compound	space group	theory	result	expt.
γ-copper(I) iodide	-	PBE+D3(BJ)	density 5.957 g/cc; average nearest-neighbour interatomic distance 2.583 Å; unit-cell parameter a 5.966 Å; min. NN distance for Cu 2.583 Å	density = 5.71 g/cm³ (marshite, X-ray density from cell), a = 6.043 Å (sphalerite, 298 K)
3C-silicon carbide	F-43m	PBEsol	density 3.222 g/cc; average nearest-neighbour interatomic distance 1.886 Å; unit-cell parameter a 4.356 Å; min. NN distance for Si 1.886 Å	density = 3.2 g/cm³ (β, powder), a = 4.359 Å (3C cubic zincblende, powder diffraction reference card)
SbBN2	Amm2	rVV10	density 4.787 g/cc; average nearest-neighbour interatomic distance 1.671 Å; unit-cell parameter a 6.223 Å; cell parameter along the b axis 2.820 Å; c lattice constant 19.04 Å; average of the 3 shortest interatomic distances from the Sb site 2.184 Å	-
In3SbAs2	Imm2	PBEsol	density 5.635 g/cc; average nearest-neighbour interatomic distance 2.665 Å; unit-cell parameter a 4.411 Å; cell parameter along the b axis 13.23 Å; c lattice constant 6.223 Å; average of the 4 shortest interatomic distances from the Sb site 2.802 Å	-
WTi3Si4	Pmmm	PBEsol	density 6.429 g/cc; average nearest-neighbour interatomic distance 2.553 Å; unit-cell parameter a 3.477 Å; cell parameter along the b axis 4.355 Å; c lattice constant 7.502 Å; average of the 12 shortest interatomic distances from the W site 2.741 Å	-
Mg3SbH3	Pm-3m	PBEsol	density 2.322 g/cc; average nearest-neighbour interatomic distance 2.605 Å; unit-cell parameter a 5.209 Å; average of the 6 shortest interatomic distances from the Sb site 2.605 Å	-
Mg3AsH3	Pm-3m	PBEsol	density 2.130 g/cc; average nearest-neighbour interatomic distance 2.450 Å; unit-cell parameter a 4.899 Å; average of the 6 shortest interatomic distances from the As site 2.450 Å	-
HgZnMgTe3	C222	PBEsol	density 5.859 g/cc; average nearest-neighbour interatomic distance 2.717 Å; unit-cell parameter a 6.306 Å; cell parameter along the b axis 19.25 Å; c lattice constant 6.287 Å	-